Relaxed structures from a DFT study of Cd on Ce's site in CeO2 (Fm-3m)

They can include metastable forms and reference structures, such as a clean host or a free molecule. Learned potentials proposed many of the starting structures, and made any amorphous part.

A periodic cell (CdCe38O78, charge -1, atomic moments summing to 0.9 μB), relaxed in r2SCAN:
117
Lattice="-8.1565 5.4377 8.1565 -8.1565 -8.1565 5.4377 8.1565 5.4377 8.1565" pbc="T T T"
Cd 0 0.001 0
O -1.421 -1.412 1.423
Ce -2.705 0 2.706
O -4.08 -4.084 4.075
O -4.079 -1.367 4.081
O -1.356 -1.359 4.106
O -4.077 1.361 4.077
O -1.354 1.353 4.104
O 1.362 1.359 4.085
Ce -5.449 -5.454 5.423
Ce -2.723 -2.719 5.44
Ce -5.434 -0.002 5.435
Ce -0.001 -0.001 5.441
Ce -2.718 2.717 5.438
Ce 2.721 2.719 5.439
O -6.733 4.024 6.733
O -6.782 -6.787 6.814
O -6.797 -4.091 6.799
O -4.078 -4.078 6.799
O -6.796 -1.374 6.796
O -4.078 -1.36 6.798
O -1.36 -1.36 6.811
O -6.798 1.334 6.795
O -4.079 1.36 6.793
O -1.36 1.359 6.81
O 1.36 1.36 6.803
O -4.05 4.08 6.801
O -1.348 4.077 6.798
O 1.361 4.077 6.798
O 4.076 4.08 6.798
Ce -8.17 -5.456 8.148
Ce -5.448 2.734 8.131
Ce -5.436 -2.725 8.156
Ce -8.154 0.003 8.155
Ce -2.718 -0.001 8.166
Ce -0.001 2.716 8.162
Ce -2.716 5.436 8.158
O -9.519 -4.083 9.517
O -6.795 -4.076 9.519
O -4.077 -4.082 9.516
O -9.514 -1.371 9.516
O -6.796 -1.354 9.513
O -4.078 -1.36 9.516
O -1.357 -1.357 9.527
O -9.512 1.335 9.511
O -6.793 1.376 9.514
O -4.074 1.358 9.515
O -1.356 1.361 9.521
O 1.368 1.359 9.519
O -6.798 4.082 9.511
O -4.085 4.075 9.516
O -1.363 4.078 9.519
O 1.349 4.079 9.518
O 4.054 4.084 9.511
Ce -8.153 -2.722 10.873
Ce -2.704 -2.724 10.889
Ce -10.875 -0.003 10.874
Ce -5.433 0.005 10.873
Ce 0.025 -0.015 10.889
Ce -8.18 2.733 10.862
Ce -2.722 2.714 10.877
Ce 2.72 2.722 10.877
Ce -5.449 5.443 10.862
Ce -0.002 5.441 10.877
O -12.21 -1.365 12.239
O -9.504 -1.36 12.233
O -6.792 -1.359 12.231
O -4.07 -1.356 12.234
O -1.358 -1.362 12.239
O -1.361 1.344 12.236
O -9.523 1.36 12.232
O -6.798 1.358 12.229
O -4.081 1.361 12.235
O 1.357 1.383 12.24
O -6.797 4.077 12.223
O -4.076 4.079 12.234
O -1.359 4.073 12.237
O 1.359 4.09 12.234
O -4.077 6.801 12.235
O -1.359 6.795 12.232
O 1.364 6.803 12.234
Ce -5.439 -2.716 13.593
Ce -8.153 0.003 13.588
Ce -2.707 -0.014 13.618
Ce -5.437 2.719 13.584
Ce 0 2.716 13.595
Ce -2.718 5.444 13.594
Ce 0.016 8.175 13.604
O -4.104 -1.361 14.949
O -9.515 1.359 14.948
O -6.795 1.361 14.94
O -6.795 4.079 14.939
O -1.372 9.507 14.938
O -12.23 -1.361 14.952
O -9.515 -1.358 14.952
O -6.806 -1.358 14.952
O -1.42 -1.307 15.016
O -4.075 1.36 14.957
O -1.356 1.384 14.955
O -4.077 4.079 14.952
O -1.358 4.092 14.954
O -4.077 6.796 14.951
O -1.358 6.811 14.951
Ce -10.875 0.001 16.312
Ce -5.436 0.002 16.312
Ce -8.154 2.72 16.31
Ce -2.72 2.72 16.315
Ce -5.432 5.439 16.311
Ce -2.706 8.174 16.327
O -6.801 1.366 17.646
O -6.799 4.078 17.645
O -9.516 1.36 17.667
O -4.078 1.359 17.674
O -4.075 4.085 17.67
O -4.074 6.803 17.675
Ce -5.451 2.719 19.045
O -6.735 4.13 20.329

A periodic cell (CdCe38O78, charge +1, atomic moments summing to 0.9 μB), relaxed in r2SCAN:
117
Lattice="-8.1565 5.4377 8.1565 -8.1565 -8.1565 5.4377 8.1565 5.4377 8.1565" pbc="T T T"
O -1.505 -1.508 1.474
Ce -2.719 -0.001 2.722
O 1.358 1.356 3.818
O -4 -4.004 4.066
O -4.063 -1.334 4.076
O -1.318 -1.324 4.109
O -4.079 1.363 4.081
O -1.362 1.381 4.135
Ce -5.231 -5.231 5.425
Ce -2.651 -2.654 5.443
Ce -5.434 0.005 5.437
Ce 0.009 0.006 5.439
Ce 2.72 2.723 5.416
Ce -2.724 2.705 5.462
O -6.915 -6.917 5.767
O 1.359 1.36 6.698
O -6.774 4.077 6.75
O -6.749 -4.186 6.812
O -4.001 -3.999 6.809
O -6.788 -1.408 6.797
O -4.073 -1.323 6.801
O -1.341 -1.34 6.795
O -6.804 1.348 6.805
O -4.093 1.384 6.803
O -1.364 1.365 6.821
O -4.072 4.097 6.812
O -1.374 4.093 6.803
O 1.336 4.074 6.795
O 4.017 4.067 6.783
O -9.478 -6.774 6.875
Ce -0.012 2.739 8.138
Ce 2.71 5.429 8.146
Ce -8.252 -5.383 8.198
Ce -5.439 -2.703 8.182
Ce -8.157 -0.008 8.16
Ce -2.744 0.013 8.153
Ce -5.479 2.75 8.166
O -9.534 -4.08 9.514
O -6.822 -4.063 9.535
O -4.088 -4.094 9.509
O -9.515 -1.383 9.518
O -6.791 -1.35 9.52
O -4.087 -1.36 9.517
O -1.368 -1.336 9.486
O -9.52 1.296 9.513
O -6.808 1.383 9.518
O -4.093 1.375 9.522
O -1.381 1.37 9.53
O 1.323 1.36 9.457
O -4.061 4.094 9.526
O -1.37 4.09 9.512
O 1.329 4.078 9.515
O 4.015 4.069 9.503
O -6.77 4.118 9.613
Ce -0.089 0.039 10.839
Ce 2.709 2.747 10.849
Ce -8.157 -2.708 10.891
Ce -2.718 -2.72 10.884
Ce -10.848 -0.008 10.855
Ce -5.429 0.011 10.884
Ce -8.147 2.717 10.885
Ce -2.717 2.716 10.881
Ce -5.377 5.343 10.931
Ce -0.008 5.435 10.878
O -6.801 -1.355 12.235
O -4.07 -1.372 12.238
O -12.249 -1.318 12.225
O -9.523 -1.35 12.242
O -1.35 -1.336 12.177
O -4.052 1.341 12.247
O 1.404 1.342 12.204
O -9.48 1.376 12.237
O -6.77 1.356 12.243
O -1.335 1.37 12.235
O -4.062 4.052 12.239
O -1.345 4.074 12.239
O 1.365 4.067 12.233
O -1.356 6.803 12.239
O 1.363 6.784 12.235
O -6.761 4.072 12.328
O -4.065 6.767 12.264
Ce -10.884 -2.703 13.599
Ce -8.152 0.012 13.599
Ce -2.682 -0.044 13.591
Ce -5.422 2.687 13.628
Ce 0.018 2.71 13.589
Ce -2.7 5.429 13.616
Ce 0.001 8.149 13.601
O -4.065 -1.376 14.947
O -1.347 4.053 14.949
O -1.495 9.381 14.859
O -9.564 -1.351 14.961
O -6.812 -1.363 14.955
O -12.345 -1.31 14.979
O -4.061 1.339 14.966
O -9.481 1.371 14.958
O -6.782 1.355 14.952
O -1.344 1.371 14.951
O -4.075 4.071 14.958
O -1.361 6.742 14.963
O -4.097 6.78 14.967
O -6.791 4.076 15.061
Ce -10.859 0.003 16.339
Ce -5.434 -0.024 16.302
Ce -8.155 2.713 16.338
Ce -2.725 2.724 16.303
Ce -5.443 5.427 16.334
Ce -2.767 8.111 16.31
Cd -0.319 10.55 16.328
O -6.779 1.349 17.647
O -9.508 1.372 17.65
O -4.083 1.344 17.69
O -4.078 4.047 17.656
O -4.107 6.768 17.683
O -6.8 4.074 17.889
Ce -5.397 2.627 19.006
O -6.753 4.121 20.749

A periodic cell (CdCe38O78, charge +3, atomic moments summing to 0.9 μB), relaxed in r2SCAN:
117
Lattice="-8.1565 5.4377 8.1565 -8.1565 -8.1565 5.4377 8.1565 5.4377 8.1565" pbc="T T T"
O -1.474 -1.465 1.407
Ce -2.741 0.033 2.726
O 1.369 1.372 3.811
O -3.998 -3.989 4.062
O -4.068 -1.315 4.072
O -1.331 -1.33 4.061
O -4.078 1.379 4.076
O -1.358 1.39 4.114
O -6.833 -6.843 4.708
Ce -5.23 -5.202 5.431
Ce -2.656 -2.64 5.442
Ce -5.432 0.003 5.431
Ce 0.005 0.014 5.416
Ce 2.71 2.74 5.41
Ce -2.719 2.718 5.452
O -6.862 -6.87 6.052
O 1.351 1.362 6.678
O -6.75 -4.14 6.804
O -4 -3.987 6.805
O -6.794 -1.378 6.795
O -4.073 -1.315 6.796
O -1.334 -1.334 6.773
O -6.801 1.375 6.798
O -4.088 1.388 6.8
O -1.361 1.37 6.801
O -6.82 4.122 6.841
O -4.087 4.101 6.803
O -1.378 4.104 6.795
O 1.341 4.085 6.79
O 4.036 4.069 6.773
Ce -2.734 0.021 8.139
Ce -0.015 2.744 8.126
Cd 7.786 5.204 8.148
Ce -8.242 -5.363 8.189
Ce -5.444 -2.682 8.176
Ce -8.159 -0.003 8.159
Ce -5.439 2.715 8.165
O 1.32 1.364 9.443
O -9.531 -4.067 9.506
O -6.828 -4.051 9.526
O -4.091 -4.074 9.503
O -9.518 -1.358 9.513
O -6.798 -1.33 9.516
O -4.088 -1.346 9.518
O -1.369 -1.334 9.474
O -9.535 1.328 9.525
O -6.806 1.4 9.529
O -4.091 1.378 9.516
O -1.38 1.377 9.521
O -6.815 4.141 9.503
O -4.085 4.103 9.528
O -1.379 4.097 9.504
O 1.335 4.082 9.507
O 4.033 4.065 9.505
Ce -0.086 0.066 10.824
Ce 2.705 2.749 10.844
Ce -8.161 -2.694 10.886
Ce -2.748 -2.688 10.861
Ce -10.857 0 10.856
Ce -5.436 0.017 10.89
Ce -8.162 2.689 10.89
Ce -2.719 2.726 10.877
Ce -5.351 5.394 10.924
Ce -0.007 5.43 10.866
O -4.071 -1.36 12.233
O -12.298 -1.305 12.217
O -9.547 -1.34 12.242
O -6.807 -1.348 12.238
O -1.339 -1.348 12.177
O 1.405 1.298 12.189
O -9.478 1.382 12.244
O -4.063 1.358 12.244
O -1.344 1.369 12.227
O 1.364 4.049 12.229
O -6.762 4.077 12.244
O -4.068 4.077 12.232
O -1.349 4.077 12.235
O -1.351 6.806 12.24
O 1.355 6.78 12.236
O -6.784 1.366 12.25
O -4.063 6.782 12.253
Ce -10.877 -2.697 13.599
Ce -5.455 -2.717 13.584
Ce -8.151 0.012 13.611
Ce -2.704 -0.022 13.592
Ce -5.425 2.698 13.618
Ce 0.013 2.719 13.584
Ce -2.704 5.425 13.609
Ce -0.004 8.113 13.588
O -4.075 -1.367 14.946
O -1.345 1.375 14.944
O -4.081 4.076 14.949
O -1.346 4.068 14.949
O -1.478 9.413 14.898
O -6.809 -1.356 14.956
O -12.311 -1.298 14.975
O -9.554 -1.345 14.959
O -1.338 -1.338 15.007
O -4.065 1.347 14.957
O -9.478 1.383 14.98
O -6.783 1.366 14.982
O -6.799 4.081 15.04
O -4.107 6.784 14.961
O -1.373 6.768 14.955
Ce -10.854 0.017 16.334
Ce -5.437 -0.013 16.308
Ce -8.156 2.717 16.342
Ce -2.724 2.733 16.295
Ce -5.45 5.436 16.314
Ce -2.797 8.104 16.308
O -6.777 1.342 17.717
O -9.513 1.365 17.689
O -4.08 1.367 17.684
O -4.08 4.058 17.654
O -4.117 6.77 17.674
O -6.797 4.077 17.915
Ce -5.357 2.668 18.996

A periodic cell (CdCe38O78, charge +1, atomic moments summing to 0.9 μB), relaxed in r2SCAN with forces of up to 0.11 eV/Å left:
117
Lattice="-8.1565 5.4377 8.1565 -8.1565 -8.1565 5.4377 8.1565 5.4377 8.1565" pbc="T T T"
O -1.498 -1.501 1.467
Ce -2.717 0 2.719
O 1.36 1.357 3.814
O -3.998 -4.003 4.066
O -4.062 -1.332 4.075
O -1.318 -1.323 4.107
O -4.076 1.365 4.081
O -1.358 1.383 4.132
O -6.79 -6.791 4.551
Ce -5.232 -5.231 5.427
Ce -2.65 -2.653 5.443
Ce -5.431 0.006 5.437
Ce 0.009 0.007 5.437
Ce 2.722 2.725 5.414
Ce -2.722 2.706 5.46
O -6.887 -6.892 5.904
O 1.361 1.36 6.694
O -6.749 -4.167 6.811
O -4 -3.998 6.809
O -6.788 -1.4 6.796
O -4.071 -1.322 6.801
O -1.339 -1.339 6.793
O -6.802 1.351 6.805
O -4.091 1.385 6.802
O -1.362 1.366 6.82
O -6.773 4.079 6.752
O -4.069 4.098 6.813
O -1.371 4.095 6.802
O 1.338 4.075 6.795
O 4.019 4.07 6.782
O -9.489 -6.772 6.87
Ce -0.01 2.74 8.137
Ce 2.711 5.431 8.146
Ce -8.249 -5.383 8.192
Ce -5.438 -2.7 8.181
Ce -8.156 -0.007 8.159
Ce -2.741 0.014 8.152
Ce -5.477 2.748 8.167
O -9.531 -4.079 9.512
O -6.82 -4.064 9.534
O -4.086 -4.092 9.509
O -9.514 -1.381 9.518
O -6.791 -1.352 9.519
O -4.086 -1.358 9.517
O -1.367 -1.335 9.485
O -9.52 1.3 9.513
O -6.808 1.378 9.517
O -4.092 1.376 9.523
O -1.379 1.372 9.532
O 1.326 1.361 9.454
O -4.061 4.096 9.525
O -1.369 4.091 9.511
O 1.331 4.079 9.515
O 4.018 4.069 9.502
O -6.767 4.107 9.611
Ce -0.088 0.043 10.844
Ce 2.711 2.746 10.848
Ce -8.157 -2.708 10.889
Ce -2.718 -2.719 10.884
Ce -10.848 -0.005 10.854
Ce -5.43 0.012 10.884
Ce -8.147 2.719 10.883
Ce -2.717 2.718 10.881
Ce -5.377 5.346 10.926
Ce -0.006 5.435 10.877
O -6.803 -1.354 12.235
O -4.071 -1.37 12.238
O -12.266 -1.316 12.221
O -9.53 -1.349 12.241
O -1.349 -1.335 12.178
O -4.053 1.344 12.247
O 1.406 1.325 12.2
O -9.479 1.377 12.236
O -6.769 1.359 12.243
O -1.336 1.373 12.236
O -4.061 4.055 12.236
O -1.344 4.078 12.239
O 1.367 4.061 12.232
O -1.355 6.804 12.238
O 1.364 6.782 12.235
O -6.76 4.075 12.329
O -4.065 6.769 12.262
Ce -10.881 -2.701 13.6
Ce -8.151 0.014 13.599
Ce -2.685 -0.042 13.592
Ce -5.422 2.689 13.627
Ce 0.019 2.713 13.59
Ce -2.7 5.432 13.615
Ce 0.002 8.15 13.602
O -4.069 -1.375 14.946
O -1.342 1.372 14.95
O -1.346 4.055 14.948
O -1.492 9.384 14.858
O -9.555 -1.351 14.96
O -6.81 -1.361 14.955
O -12.323 -1.309 14.978
O -4.06 1.341 14.967
O -9.479 1.372 14.959
O -6.782 1.357 14.952
O -4.074 4.074 14.955
O -1.359 6.744 14.962
O -4.095 6.782 14.967
O -6.79 4.078 15.07
Ce -10.856 0.003 16.337
Ce -5.434 -0.022 16.303
Ce -8.155 2.713 16.34
Ce -2.724 2.726 16.303
Ce -5.44 5.431 16.334
Ce -2.763 8.116 16.309
Cd -0.307 10.564 16.321
O -6.778 1.349 17.647
O -9.506 1.374 17.65
O -4.081 1.347 17.691
O -4.077 4.05 17.653
O -4.105 6.77 17.682
O -6.8 4.075 17.915
Ce -5.394 2.629 19.011

A periodic cell (CdCe19O40, charge +3, net moment 1 μB), relaxed in HSE06 with forces of up to 0.26 eV/Å left:
60
Lattice="-2.7188 5.4377 8.1565 8.1565 5.4377 2.7188 -8.1565 5.4377 -2.7188" pbc="T T T"
O -4.052 4.086 -1.336
O -4.167 6.821 -1.303
Ce -2.656 2.687 -0.012
Ce 0.04 5.418 0.02
Cd -0.41 10.638 0.034
Ce -5.287 5.368 0.092
Ce -2.742 8.045 0.138
O -6.798 6.78 1.075
O -4.151 9.5 1.348
O -1.301 4.048 1.377
O 1.504 4.002 1.382
O -4.025 4.056 1.383
O -4.077 6.742 1.411
O 1.346 6.802 1.375
O 1.347 9.555 1.416
O -1.356 6.698 1.493
O -1.485 9.33 1.478
Ce 2.727 5.476 2.732
Ce -5.455 8.2 2.677
Ce -2.717 10.886 2.713
Ce -0.095 2.756 2.761
Ce -2.705 5.401 2.795
Ce -0.074 8.083 2.792
O -4.068 6.875 4.036
O 1.4 9.448 3.996
O -1.334 4.058 4.127
O 1.315 4.082 4.116
O 1.374 6.739 4.091
O 4.092 6.783 4.055
O -1.379 9.544 4.098
O -6.845 9.572 4.092
O -4.116 9.559 4.089
O -1.377 12.25 4.129
O -4.081 12.26 4.102
O 6.806 6.806 4.164
O -9.665 9.475 4.203
O -1.339 6.804 4.308
Ce 0.069 5.374 5.428
Ce 2.765 8.142 5.424
Ce -2.817 8.267 5.409
Ce -0.019 10.882 5.375
Ce -5.458 10.91 5.471
Ce -2.737 13.543 5.464
O -4.076 6.877 6.717
O 1.425 9.621 6.73
O 1.353 12.311 6.659
O 1.369 6.871 6.803
O -1.309 9.503 6.789
O -4.063 9.559 6.805
O 4.132 9.553 6.805
O -1.346 12.197 6.801
O -4.08 12.227 6.877
O -1.289 6.836 7.195
Ce 2.762 11.05 8.049
Ce 0.248 8.387 8.124
Ce -0.014 13.576 8.128
O -1.417 6.678 8.485
O 1.343 12.253 9.448
O 3.785 9.455 9.458
O 1.58 9.56 9.491

A periodic cell (CdCe19O40, charge +2), relaxed in HSE06 with forces of up to 0.20 eV/Å left:
60
Lattice="-2.7188 5.4377 8.1565 8.1565 5.4377 2.7188 -8.1565 5.4377 -2.7188" pbc="T T T"
O -4.236 6.852 -1.344
Ce -2.628 2.697 -0.03
Ce 0.01 5.454 0.016
Ce -2.762 8.105 0.043
Cd -0.273 10.426 0.017
Ce -5.372 5.298 0.062
O 1.209 1.306 0.609
O -6.815 6.779 1.084
O -1.361 4.071 1.331
O -4.148 9.494 1.345
O -4.069 4.036 1.353
O 1.391 4.043 1.379
O 4.107 4.184 1.383
O -4.061 6.749 1.379
O 1.402 6.792 1.352
O -1.313 6.736 1.472
O -1.517 9.35 1.47
O 1.402 9.498 1.458
Ce -0.088 2.789 2.75
Ce -2.707 5.442 2.739
Ce 2.746 5.479 2.723
Ce -5.441 8.166 2.679
Ce -2.717 10.86 2.707
Ce 0.025 8.146 2.761
O -1.346 4.096 4.035
O -9.447 9.516 4.023
O 1.325 4.074 4.111
O 1.423 6.776 4.065
O 4.171 6.774 4.071
O 6.934 6.809 4.097
O -4.083 6.856 4.061
O 1.372 9.489 4.15
O -6.75 9.561 4.096
O -4.061 9.556 4.055
O -1.343 9.577 4.076
O -4.16 12.27 4.106
O -1.406 12.275 4.089
O -1.332 6.83 4.334
Ce 0.069 5.351 5.408
Ce 2.75 8.152 5.438
Ce -2.78 8.283 5.365
Ce -0.016 10.929 5.393
Ce -5.479 10.908 5.458
Ce -2.75 13.601 5.458
O 1.329 12.303 6.657
O -3.922 6.839 6.758
O 1.203 6.869 6.787
O -6.755 9.546 6.8
O -4.059 9.534 6.767
O -1.294 9.497 6.773
O 1.456 9.624 6.82
O 4.129 9.563 6.758
O -1.401 12.231 6.806
O -4.148 12.188 6.872
O -1.492 6.757 7.502
Ce 2.807 10.941 8.137
Ce -0.007 13.628 8.142
Ce 0.204 8.447 8.159
O 3.959 9.379 9.392
O 1.453 12.288 9.458

A periodic cell (CdCe19O40, charge +2, net moment 2 μB), relaxed in HSE06 with forces of up to 0.40 eV/Å left:
60
Lattice="-2.7188 5.4377 8.1565 8.1565 5.4377 2.7188 -8.1565 5.4377 -2.7188" pbc="T T T"
O -4.217 6.873 -1.345
Ce -2.639 2.674 -0.032
Ce 0.015 5.43 0.019
Cd -0.332 10.41 0.034
Ce -5.363 5.296 0.066
Ce -2.755 8.084 0.056
O 1.185 1.323 0.577
O -6.819 6.77 1.074
O -1.349 4.055 1.333
O -4.156 9.491 1.343
O -4.062 4.035 1.351
O 1.416 3.975 1.369
O 4.143 4.212 1.387
O -4.062 6.739 1.374
O 1.392 6.78 1.355
O -1.312 6.718 1.478
O -1.525 9.324 1.489
O 1.382 9.53 1.451
Ce -2.703 5.434 2.742
Ce 2.739 5.477 2.725
Ce -5.444 8.173 2.67
Ce -2.718 10.882 2.702
Ce -0.115 2.767 2.755
Ce 0.027 8.144 2.769
O -1.34 4.089 4.039
O -4.069 6.871 4.032
O -9.458 9.547 4.032
O 1.317 4.075 4.103
O 1.411 6.773 4.062
O 4.13 6.776 4.065
O 6.856 6.783 4.127
O -6.753 9.574 4.087
O -4.07 9.562 4.058
O -1.343 9.585 4.079
O -4.147 12.273 4.107
O -1.399 12.275 4.115
O 1.379 9.482 4.15
O -1.332 6.827 4.346
Ce -2.792 8.287 5.348
Ce 0.078 5.354 5.403
Ce 2.761 8.151 5.431
Ce -0.01 10.928 5.389
Ce -5.468 10.906 5.458
Ce -2.747 13.604 5.466
O -3.992 6.837 6.72
O 1.331 12.323 6.656
O 1.231 6.896 6.785
O -1.264 9.438 6.778
O -4.046 9.53 6.769
O -6.758 9.555 6.794
O 4.145 9.567 6.761
O 1.488 9.654 6.811
O -1.393 12.217 6.816
O -4.14 12.172 6.877
O -1.521 6.773 7.506
Ce 2.84 10.991 8.141
Ce -0.009 13.637 8.141
Ce 0.311 8.49 8.157
O 3.964 9.363 9.394
O 1.418 12.303 9.461

A periodic cell (CdCe19O40, charge +1, net moment 1 μB), relaxed in HSE06 with forces of up to 0.23 eV/Å left:
60
Lattice="-2.7188 5.4377 8.1565 8.1565 5.4377 2.7188 -8.1565 5.4377 -2.7188" pbc="T T T"
O -4.208 6.845 -1.327
Ce -2.659 2.673 -0.018
Ce 0.007 5.434 0.024
Cd -0.3 10.522 0.047
Ce -5.371 5.294 0.069
Ce -2.752 8.109 0.053
O -6.812 6.772 1.055
O -1.365 4.072 1.342
O -4.07 4.039 1.361
O 1.386 3.975 1.389
O 4.107 4.171 1.394
O -4.069 6.747 1.391
O 1.365 6.76 1.373
O -4.153 9.489 1.361
O -1.338 6.741 1.466
O -1.507 9.361 1.482
O 1.408 9.484 1.483
Ce 2.726 5.461 2.73
Ce -5.445 8.166 2.682
Ce -2.714 10.884 2.721
Ce -0.119 2.763 2.753
Ce -2.712 5.442 2.751
Ce 0.011 8.145 2.773
O -1.35 4.091 4.046
O -9.446 9.504 4.023
O 1.313 4.069 4.122
O 1.39 6.766 4.077
O 4.107 6.771 4.072
O -4.079 6.854 4.05
O -4.08 9.54 4.077
O -6.764 9.558 4.097
O -1.361 9.563 4.096
O -4.096 12.259 4.108
O -1.377 12.265 4.144
O 6.822 6.817 4.171
O 1.366 9.483 4.168
O -1.348 6.82 4.302
Ce 0.06 5.351 5.426
Ce -2.805 8.253 5.386
Ce -0.022 10.907 5.415
Ce 2.751 8.145 5.456
Ce -5.461 10.907 5.458
Ce -2.738 13.609 5.486
O -4.066 6.852 6.73
O 1.335 12.296 6.662
O 1.349 6.859 6.796
O -6.753 9.539 6.805
O -4.05 9.528 6.783
O -1.301 9.535 6.791
O 1.442 9.608 6.835
O 4.123 9.559 6.781
O -1.397 12.24 6.842
O -4.139 12.188 6.869
O -1.298 6.864 7.144
Ce 0.211 8.4 8.165
Ce 2.794 10.951 8.16
Ce -0.026 13.629 8.154
O -1.474 6.677 8.424
O 3.975 9.391 9.433
O 1.372 12.277 9.476

A periodic cell (CdCe19O40), relaxed in HSE06 with forces of up to 0.11 eV/Å left:
60
Lattice="-2.7188 5.4377 8.1565 8.1565 5.4377 2.7188 -8.1565 5.4377 -2.7188" pbc="T T T"
O -4.186 6.827 -1.304
Ce -2.666 2.673 -0.002
Ce 0.009 5.44 0.031
Ce -2.744 8.133 0.044
Cd -0.242 10.612 0.044
Ce -5.37 5.309 0.055
O -6.807 6.778 1.009
O -4.07 4.048 1.363
O 1.373 3.978 1.415
O -1.369 4.098 1.353
O 4.09 4.142 1.399
O 1.35 6.75 1.39
O -4.071 6.764 1.411
O -1.346 6.77 1.433
O -4.136 9.499 1.373
O -1.474 9.405 1.463
O 1.429 9.462 1.496
Ce 2.712 5.449 2.734
Ce -5.429 8.176 2.709
Ce -2.7 10.887 2.731
Ce -0.112 2.779 2.758
Ce -2.712 5.462 2.756
Ce 0.005 8.153 2.771
O -9.438 9.489 4.029
O -1.358 4.102 4.063
O 1.329 4.069 4.145
O -4.076 6.837 4.088
O 1.376 6.783 4.096
O 4.092 6.772 4.068
O -6.763 9.55 4.122
O -4.08 9.535 4.083
O -1.355 9.557 4.109
O -4.05 12.251 4.103
O -1.353 6.82 4.204
O 6.789 6.846 4.21
O 1.375 9.5 4.176
O -1.35 12.268 4.177
Ce -2.773 8.214 5.444
Ce -0.018 10.899 5.43
Ce 0.046 5.388 5.471
Ce 2.759 8.145 5.459
Ce -5.437 10.898 5.466
Ce -2.729 13.618 5.495
O 1.34 12.285 6.656
O 1.425 6.836 6.82
O -4.11 6.854 6.758
O -1.268 6.903 6.838
O -6.738 9.523 6.816
O -4.041 9.523 6.8
O -1.313 9.594 6.81
O 1.423 9.582 6.836
O 4.11 9.55 6.787
O -4.125 12.2 6.856
O -1.391 12.263 6.864
Ce 0.149 8.321 8.14
O -1.44 6.711 8.247
Ce 2.77 10.921 8.175
Ce -0.028 13.629 8.168
O 3.99 9.418 9.452
O 1.349 12.257 9.473

A periodic cell (CdCe19O40, charge -1, net moment 1 μB), relaxed in HSE06 with forces of up to 0.14 eV/Å left:
60
Lattice="-2.7188 5.4377 8.1565 8.1565 5.4377 2.7188 -8.1565 5.4377 -2.7188" pbc="T T T"
O -4.071 4.09 -1.347
O -6.764 6.833 -1.332
Ce -5.455 5.437 -0.027
Ce -2.713 8.176 0.023
Ce -2.747 2.721 0.064
Cd 0.062 10.832 0.054
O -1.362 4.098 1.334
O -1.345 6.782 1.321
O -4.112 9.527 1.335
O -4.063 4.073 1.364
O 1.348 4.079 1.363
O -6.786 6.791 1.358
O -4.062 6.815 1.366
O 1.363 6.775 1.364
O -1.449 9.438 1.45
O 1.401 9.453 1.39
Ce -0.005 2.704 2.697
Ce -2.715 5.449 2.708
Ce 2.702 5.434 2.711
Ce -5.429 8.16 2.72
Ce 0.012 8.171 2.69
Ce -2.708 10.883 2.708
O -1.385 4.092 4.039
O -1.371 6.802 4.022
O -9.409 9.435 3.986
O 1.345 4.069 4.084
O -4.086 6.805 4.083
O 1.344 6.793 4.087
O 4.034 6.8 4.072
O 6.71 6.863 4.144
O -6.735 9.513 4.096
O -4.032 9.523 4.053
O -1.325 9.525 4.116
O 1.373 9.52 4.082
O -4.058 12.239 4.068
O -1.332 12.242 4.112
Ce 0.001 5.427 5.44
Ce 2.711 8.149 5.439
Ce -2.635 8.161 5.406
Ce -5.419 10.87 5.434
Ce 0.006 10.881 5.446
Ce -2.678 13.616 5.436
O -1.285 6.852 6.699
O -4.09 6.753 6.774
O 1.395 6.781 6.812
O -4.079 9.447 6.775
O -1.364 9.526 6.812
O 1.35 9.495 6.791
O 4.062 9.509 6.797
O -6.786 12.224 6.799
O -1.369 12.218 6.814
O 1.351 12.226 6.785
O -4.07 12.27 6.78
Ce 2.692 10.845 8.13
Ce -0.019 8.125 8.163
Ce -2.712 10.872 8.151
Ce 0 13.6 8.161
O 1.356 9.504 9.504
O 4.078 9.637 9.513
O 1.371 12.236 9.515

A periodic cell (CdCe19O40, charge -2), relaxed in HSE06:
60
Lattice="-2.7188 5.4377 8.1565 8.1565 5.4377 2.7188 -8.1565 5.4377 -2.7188" pbc="T T T"
O -6.734 6.853 -1.299
Cd 0.002 0.001 0.002
Ce -2.702 2.697 -0.005
Ce -5.447 5.439 -0.021
Ce 0.001 5.439 0.001
Ce -2.702 8.18 -0.005
O -1.361 4.091 1.343
O -1.361 6.788 1.343
O -4.08 4.072 1.35
O 1.344 4.089 1.363
O 4.051 4.086 1.377
O -6.795 6.791 1.383
O -4.08 6.805 1.352
O 1.343 6.786 1.363
O 4.053 6.793 1.376
O -4.102 9.524 1.36
O -1.42 9.462 1.423
O 1.425 9.459 1.423
Ce -0.005 2.697 2.704
Ce -2.722 5.439 2.701
Ce 2.701 5.439 2.723
Ce -5.437 8.157 2.72
Ce -0.004 8.18 2.704
Ce -2.697 10.876 2.709
O -9.453 9.461 4.016
O -1.375 4.084 4.052
O 1.351 4.072 4.082
O -4.078 6.791 4.055
O -1.375 6.791 4.051
O 1.351 6.805 4.082
O 4.054 6.79 4.079
O 6.736 6.855 4.144
O -6.772 9.524 4.079
O -4.069 9.51 4.076
O -1.342 9.522 4.106
O 1.361 9.525 4.104
O -4.068 12.243 4.076
O -1.341 12.229 4.107
Ce -0.021 5.438 5.448
Ce 2.72 8.158 5.438
Ce -5.418 10.876 5.435
Ce -2.712 8.135 5.454
Ce 0.005 10.876 5.457
Ce -2.712 13.618 5.454
O -4.14 6.852 6.738
O -1.296 6.856 6.733
O 1.385 6.79 6.798
O -6.769 9.523 6.781
O -4.06 9.527 6.795
O -1.356 9.529 6.815
O 1.364 9.509 6.807
O 4.079 9.525 6.773
O -6.769 12.23 6.781
O -4.061 12.223 6.795
O -1.356 12.226 6.814
O 1.364 12.242 6.806
Ce -0.015 8.135 8.163
Ce 2.73 10.876 8.179
Ce -0.015 13.617 8.163
O 4.015 9.458 9.454
